DFT results

Bi4Te4SeS (space group P2/m) | HSE06+D3(BJ) | me*: 0.09 mₑ
TiWCrC3 (space group P3m1) | SevenNet-l3i5 (machine-learned potential) | E_f: -0.2 eV atom⁻¹
ordered HfTe0.25Se0.75 (space group I4mm) | rVV10 | electronic DOS in a window of about ±0.4 eV centered on the Fermi energy: 0.433 states/eV per atom | G_Hill: 42.31 GPa | Young's modulus (Voigt–Reuss–Hill average): 100.5 GPa | highest zone-center phonon frequency of the computed cell: 202.8 1/cm | energy relative to the composition-weighted average of HfTe and HfSe in their P4/nmm forms: -0.800 meV/atom | ν (Hill average): 0.187
Pt2S3Se3Ta (space group P3m1), under uniaxial strain of -0.8% in the [1-100] direction | HSE06+D3(BJ) | calculated electronic band gap: 0.0 eV
Hf-Zr-Ga compound Hf2ZrGa3 (space group Cmmm) | rev-vdW-DF2 | electronic DOS in a window of about ±0.2 eV centered on the Fermi energy: 0.634 states/eV per atom
YPd2Ga (space group P63/mmc), at 9 GPa | SCAN | electronic DOS in a window of about ±0.2 eV centered on the Fermi energy: 0.506 states/eV per atom
CaNbP (calcium niobium phosphide) (space group P4/nmm) | PET-MAD-S 1.6 (machine-learned potential) | incompressibility: 92 GPa
OSr2Te (space group P4/nmm) | WC (remark: doubtful: it includes the strain energy of another functional's geometry) | E_f: -2.3 eV atom⁻¹
Ga3AlN2Sb2 (space group P3m1) | rVV10 (remark: doubtful: it includes the strain energy of another functional's geometry) | E_f: -0.3 eV atom⁻¹
Mg2AgInSe4 (magnesium silver indium selenide) (space group I-42m), (100) plane strained biaxially by +0.75% | PBEsol | lowest zone-centre optic mode frequency (negative when imaginary): 43.15 1/cm
TlSnI3 (thallium tin triiodide) (space group R-3) | HISS | calculated lowest direct bandgap: 3.269 eV
Heusler AlCu2Sc | LDA | E_f: -0.5 eV atom⁻¹
SnSi3O8 (space group C2/m) | r2SCAN | incompressibility: 283 GPa
Pt-Cu compound Pt2Cu (space group I4/mmm) | LDA | cell volume per atom: 14 Å3/atom
C4N6 (space group Cmce), at a pressure of 6 GPa | CAM-B3LYP | calculated electronic band gap: 6.0 eV
ordered AgIn0.5Ga0.5 (space group P4/mmm) | r2SCAN+rVV10 (remark: doubtful) | mean carrier speed at the Fermi energy: 11.69 10⁵ m/s
Cr-Fe-Cu compound CrFe4Cu (space group F-43m) | PBEsol (remark: doubtful) | cell volume per atom: 11 Å3/atom
wolframite-type magnesium tungstate (space group P2/c), (001) plane strained biaxially by +0.8% | DD-r2SCANH | calculated electronic band gap: 5.9 eV; vs observed: unstrained MgWO4 (wolframite, P2/c): band gap = 4.06 eV (direct, optical absorption)
Sr2ZnTe2F2 (space group P-4m2), +3.6% biaxial strain in the (100) plane, other dimensions held | r2SCAN (remark: without LO-TO splitting) | highest Γ-point phonon frequency: 260 1/cm
Ir-Pt-Cu-Al compound IrPtCu2Al4 (space group P3m1) | PET-OMat-S (machine-learned potential) | cell volume per atom: 15 Å3/atom
LuFCl2 (space group C2/c), at 4 GPa | DSH | calculated lowest direct bandgap: 7.975 eV
YCo2B2 (space group I4/mmm) | r2SCAN+rVV10 | E_f: -0.6 eV atom⁻¹
graphite (C) (space group P63/mmc), +2% uniaxial strain along [1-100] | LDA | cell volume per atom: 9 Å3/atom; vs observed: unstrained C (P63/mmc): volume = 8.82 Å³/atom (diffraction)
AsC2Ti3 (space group P6_3/mmc) | vdW-DF3-opt1 | electronic DOS in a window of about ±0.4 eV centered on the Fermi energy: 0.437 states/eV per atom